DFT results

Within r²SCAN, ZrCoNi$_{4}$ (space group F$\bar{4}$3m) is found to have a crystallographic density D$_{x}$ of 8.61 g cm⁻³, a formation energy ΔE$_{cp}$ relative to the most competing phases of 28 meV per atom, an atomisation energy per atom of 5.12 eV/atom and an electronic density of states at the Fermi level N(E$_{F}$) of 0.62 per eV per atom.
CeCrOsO$_{6}$ (space group P312) was studied in r2SCANh, where its calculated VBM–CBM gap equals 1.9 eV.
dicalcium plumbide (space group Pnma) was studied in HSE, where its calculated smallest direct gap equals 0.36 eV. In experiments on it, the band gap is 0.46 eV (PbCl2 type).
Within r2SCAN+U, cobalt(II) oxide (space group R$\bar{3}$m) is found to have a volume per atom of 11 A^3/atom. As measured, CoO (Fm-3m) has a volume of 9.71 Å³/atom (diffraction).